First-principles data

[r2SCAN] tetragonal Mo2IrRu5Al4 (space group I4/mmm): cell volume per atom = 14 A^3/atom
[r2SCAN] tetragonal CuAuSn (space group I4/mmm), +1.5% biaxial strain in the (001) plane: cell volume per atom = 18 A^3/atom
[r2SCAN] Cs2TeO4 (space group I-42m): cell volume per atom = 34 A^3/atom
[PBEsol] cubic calcium tin oxide: cell volume per atom = 13 A^3/atom [experimental value: volume = 10.97 Å³/atom (diffraction)]
[r2SCAN] rhombohedral NaOsO3 (space group R-3c): cell volume per atom = 11 A^3/atom
[PBEsol] orthorhombic Cu2SiTe3 (space group Imm2): cell volume per atom = 25 A^3/atom
[vdW-DF3-opt2] YPt2Al3 (space group P6/mmm): cell volume per atom = 17 A^3/atom
[PBEsol] trigonal CdZn4Te5 (space group P3m1), +1% biaxial strain in the (0001) plane: cell volume per atom = 30 A^3/atom
[r2SCAN] orthorhombic SnGe2Si2 (space group Imm2): cell volume per atom = 24 A^3/atom
[r2SCAN] CaMg2As2 (space group P-3m1): cell volume per atom = 23 A^3/atom [experimental value: volume = 23.26 Å³/atom (diffraction)]
[r2SCAN+D4] zinc-blende beryllium selenide: cell volume per atom = 17 A^3/atom
[PBEsol] cubic Pt6AuMn (space group Fm-3m) (remark: not the ground state): cell volume per atom = 15 A^3/atom
[rVV10] rhombohedral Cu2TeBr6 (space group R-3): cell volume per atom = 29 A^3/atom
[PBEsol] Y2NiGa (space group P4/mmm): cell volume per atom = 20 A^3/atom
[r2SCAN+D3(BJ)-ATM] hexagonal Sc6CuP2 (space group P-62m): cell volume per atom = 19 A^3/atom
[HSE12] tetragonal Ga4AlN4As (space group I-4m2), at 10 GPa: cell volume per atom = 12 A^3/atom
[PET-MAD-S 1.6 (machine-learned potential)] tetragonal Hf4PtZn (space group P4/mmm): cell volume per atom = 19 A^3/atom
[PET-OMAD-S (machine-learned potential)] trigonal RbPbTlBr6 (space group P312), +1.5% biaxial strain in the (11-20) plane: cell volume per atom = 40 A^3/atom
[r2SCAN+D3(BJ)-ATM] SnC (space group P42/mnm), +1% uniaxial strain along [001]: cell volume per atom = 17 A^3/atom
[AM05] monoclinic MoTiSiGe3 (space group C2): cell volume per atom = 15 A^3/atom
[r2SCAN] Zr3Mo2 (space group R-3m): cell volume per atom = 20 A^3/atom
[PBEsol] monoclinic BaSiP2O8 (space group C2/m), at 1.5 GPa: cell volume per atom = 12 A^3/atom
[PBEsol] tetragonal HfVGa (space group P4/nmm): cell volume per atom = 16 A^3/atom
[AM05] tetragonal B4P2BiSb (space group P-4m2): cell volume per atom = 15 A^3/atom
[PET-MAD-S 1.6 (machine-learned potential)] tetragonal MgScNO (space group P4/mmm), +1.2% uniaxial strain along [001]: cell volume per atom = 11 A^3/atom
[MACE-MPA-0 (machine-learned potential)] K3ClI2 (space group P-3m1): cell volume per atom = 41 A^3/atom
[HSE06] Cd2GeSiAs4 (space group I-4), at 6 GPa: cell volume per atom = 23 A^3/atom
[r2SCAN] orthorhombic Zn3SSe2 (space group Imm2): cell volume per atom = 22 A^3/atom
[SevenNet-0 (machine-learned potential)] NbRu2Al (space group Fm-3m): cell volume per atom = 15 A^3/atom [experimental value: volume = 14.43 Å³/atom (diffraction)]
[AM05] hexagonal LiSrP (space group P-6m2), +1.2% biaxial strain in the (11-20) plane: cell volume per atom = 23 A^3/atom
[OFR2] tetragonal MgSO4 (magnesium sulphate) (space group I-4), -0.5% uniaxial strain along [001]: cell volume per atom = 16 A^3/atom [experimental value: unstrained MgSO4 (Pnma): volume = 11.35 Å³/atom (293 K, diffraction)]
[r2SCAN+D3(BJ)] Sc4Ga5Si3 (space group Cm): cell volume per atom = 17 A^3/atom